DFT results

When Sn₃Mn₆MgGe₃ (P-6m2) is calculated with r2SCAN meta-GGA, the average volume per atom is 16.5 Å³/atom. When InAlN2 (P3m1) is calculated with PET-OMAD-S (machine-learned potential), the average volume per atom is 12.9 Å³/atom. We ran SevenNet-0 (machine-learned potential) on PbNi₂Hf₂Si (P-4m2) and found that its average volume per atom is 18.1 Å³/atom. We ran MEAM (force field) on MgLi₇ (Im-3m) and found that its average volume per atom is 20.7 Å³/atom. When Cu3Au-type MnNi₃ is calculated with MEAM (force field), the average volume per atom is 11.3 Å³/atom. When it is measured, the volume is 11.60 Å³/atom (diffraction). We ran PET-MAD-S 1.6 (machine-learned potential) on ordered Sc₀.₅In₀.₅N (P4/mmm) and found that its average volume per atom is 12.0 Å³/atom. We ran MACE-MPA-0 (machine-learned potential) on AlGa₃In₂As₃P₃ (Cm) and found that its average volume per atom is 24.0 Å³/atom. When BiSbSe2Te (R3m) is calculated with PBE+D3(BJ), the average volume per atom is 28.8 Å³/atom. We ran DFT-LDA on InSbSeTe₂ (R3m) and found that its average volume per atom is 28.7 Å³/atom. We ran MACE-MPA-0 (machine-learned potential) on CoCuYP₂ (I-4m2) and found that its average volume per atom is 14.5 Å³/atom. When Al₂NP (P3m1) is calculated with r2SCAN meta-GGA, the average volume per atom is 14.9 Å³/atom. When FeCl2 (P42/mnm) is calculated with DFT-LDA (remark: not the ground state), the average volume per atom is 18.8 Å³/atom. Experimentally, FeCl2 (R-3m) has a volume of 21.91 Å³/atom (diffraction). We ran PET-MAD-S 1.6+D3(BJ) (machine-learned potential) on GaSb and found that its average volume per atom is 28.4 Å³/atom. When fluorite CdF₂ (Fm-3m) is calculated with DFT (PBE), the average volume per atom is 13.8 Å³/atom. When CdF2 (Fm-3m) is measured, the volume is 13.03 Å³/atom (diffraction). When TiGeSi (Fdd2) is calculated with r2SCAN meta-GGA, the average volume per atom is 14.9 Å³/atom. When orthorhombic GeS (Pnma) is calculated with rev-vdW-DF2, the average volume per atom is 20.9 Å³/atom. Experiment gives GeS (Pnma) a volume of 20.48 Å³/atom (diffraction). We ran r2SCAN meta-GGA on ordered Ba₀.₅Sr₀.₅Zr₀.₅Ti₀.₅O₃ (Pmmm) and found that its average volume per atom is 13.5 Å³/atom. We ran DFT (PBE) on half-Heusler CdLiP (F-43m) and found that its average volume per atom is 19.2 Å³/atom. When CoBaO₂ (P3₁21) is calculated with DFT-LDA, the average volume per atom is 15.1 Å³/atom. Experiment gives CoBaO2 (P3121) a volume of 16.62 Å³/atom (diffraction). When ordered Al₀.₂₅In₀.₅Ga₀.₂₅N (Cm) is calculated with DFT (PBE), the average volume per atom is 13.5 Å³/atom. When NiLaBN (P4/nmm) is calculated with MACE-MPA-0 (machine-learned potential), the average volume per atom is 13.2 Å³/atom. Measurements on NiLaBN (P4/nmm) find a volume of 13.29 Å³/atom (diffraction). When Ni6Al5In4 (R3) is calculated with PET-OMat-S (machine-learned potential), the average volume per atom is 15.7 Å³/atom. When vacancy-ordered double perovskite PtCs₂Br₆ (Fm-3m) is calculated with DFT (PBEsol), the average volume per atom is 33.2 Å³/atom. When RhIrO4 (Cmmm) is calculated with MACE-MPA-0 (machine-learned potential), the average volume per atom is 11.0 Å³/atom.